First-principles data

* orthorhombic YAgSSe in Cmm2, No. 35: PET-MAD-S 1.6 (machine-learned potential) GH 28.56 GPa, VRH Young's modulus 74.29 GPa, ΔE relative to P21 -0.87 meV atom⁻¹, polycrystalline Poisson's ratio ν (Hill average) 0.301, isotropic aggregate VP 4.263 km/s, transverse acoustic velocity vT in polycrystalline form 2.276 km/s
* beta-Al2TiO5 in Cmcm, +2.4% uniaxial strain along [010], other dimensions held: rigid-ion Morse (force field) (remark: doubtful: it relaxed to a cell whose proportions differ from the given one's by over 8%) E_strained − E_unstrained 5.203 meV atom⁻¹, uniaxial stress σ (positive in tension) 6.577 GPa
* orthorhombic Cs4Br2IClF4 in Amm2, No. 38: DFT-PBEsol cell volume per atom 30.5 Å³ per atom
* Na3In2GaO6 in P-31m, +2% uniaxial strain along [0001], other dimensions held: evGW0@r²SCAN calculated Eg 4.08 eV
* AgAl3As2Te2 in P-4m2, +0.8% biaxial strain in the (100) plane: DD-RSH-CAM calculated Eg 1.67 eV
* RbLiMgSe2 in I-4m2: DFT-PBEsol Debye temperature derived from elastic moduli 220.8 K
* MgBeZnSe3 in P3m1, +1.2% shear strain between [1-100] and [0001]: DFT (r2SCAN) lowest ω_opt(Γ) (< 0 if imaginary) 47.80 cm^-1, mean clamped-ion dielectric constant 5.343, isotropically averaged refractive index n(λ → ∞) 2.312
* cubic RbTcF6 in Fm-3m, No. 225: DFT-PBEsol average DOS within approximately ±0.2 eV of the Fermi level 2.070 states/eV per atom, GH 4.28 GPa, VRH Young's modulus 11.52 GPa, C11 32.58 GPa, C12 2.64 GPa, C44 1.17 GPa
* orthorhombic Li2SiSe3 in Imm2, No. 44, lattice fixed to that of Li2GeSe3: SG4 lowest ω_opt(Γ) (< 0 if imaginary) 52.50 cm^-1
* ScNi2Pb in Fm-3m: SevenNet-l3i5 (machine-learned potential) (remark: without LO-TO splitting) ω_max(Γ) 204 cm^-1
* rhombohedral SnPb3S3Se in R3m, No. 160: MACE-MPA-0 (machine-learned potential) enthalpy of formation -0.51 eV/atom
* InAlP2 in P3m1, -2.25% uniaxial strain along [0001]: GW (G0W0@r²SCAN) calculated Eg 2.41 eV [experiment: In0.5Al0.5P (zincblende random alloy, F-43m): smallest direct gap = 2.6 eV (film, low-temperature optical absorption)]
* orthorhombic SrCaMgAsP in Cmc2_1, No. 36: DFT (r2SCAN) effective mass of electrons 0.36 m0
* cubic BaAlF6 in Fm-3m, No. 225: WC (remark: without LO-TO splitting) ω_max(Γ) 579 cm^-1
* tetragonal Al2BP3 in I-4m2, No. 119, shear strain of +6.75% between the [001] and [110] directions: WC calculated Eg 0.52 eV
* Au2CuAl in Cmmm: PET-OMat-S (machine-learned potential) GH 25.82 GPa, VRH Young's modulus 72.61 GPa, polycrystalline Poisson's ratio ν (Hill average) 0.406, isotropic aggregate VP 3.554 km/s, transverse acoustic velocity vT in polycrystalline form 1.413 km/s, Debye temperature derived from elastic moduli 191.0 K
* tetragonal InGaB2N4 in I-42m, No. 121, [001] axis strained uniaxially by +1.6%: DFT (r2SCAN) E_strained − E_unstrained 2.561 meV atom⁻¹, uniaxial stress σ (positive in tension) 5.818 GPa
* orthorhombic Ag5Li in Pmmm, No. 47: DFT (r2SCAN) average DOS within approximately ±0.2 eV of the Fermi level 0.257 states/eV per atom
* Ba4P2S in Cmce: r²SCAN+D3(BJ)-ATM (remark: doubtful) mean clamped-ion dielectric constant 6.984, isotropically averaged refractive index n(λ → ∞) 2.643
* monoclinic ZnSn in C2/m, No. 12: WC cell volume per atom 21.3 Å³ per atom
* hexagonal HfVP in P-62m, No. 189: vdW-DF average DOS within approximately ±0.2 eV of the Fermi level 0.790 states/eV per atom, electron spin polarization in an energy window around EF -27.87 %, maximum site-projected spin moment 0.850 μB
* tetragonal MgCu2PbTe4 in I-42m, No. 121: DFT-PBEsol lowest ω_opt(Γ) (< 0 if imaginary) 39.28 cm^-1
* CoRu2Cu in P4/mmm: DFT-PBEsol net spin moment 0.17 μB/atom
* CsKGeCl6 in F-43m: DFT (r2SCAN) highest Γ-point phonon frequency of the simulation cell 305.1 cm^-1, enthalpy of mixing ΔH_mix from the I4/m end members K2GeCl6 and Cs2GeCl6 8.644 meV atom⁻¹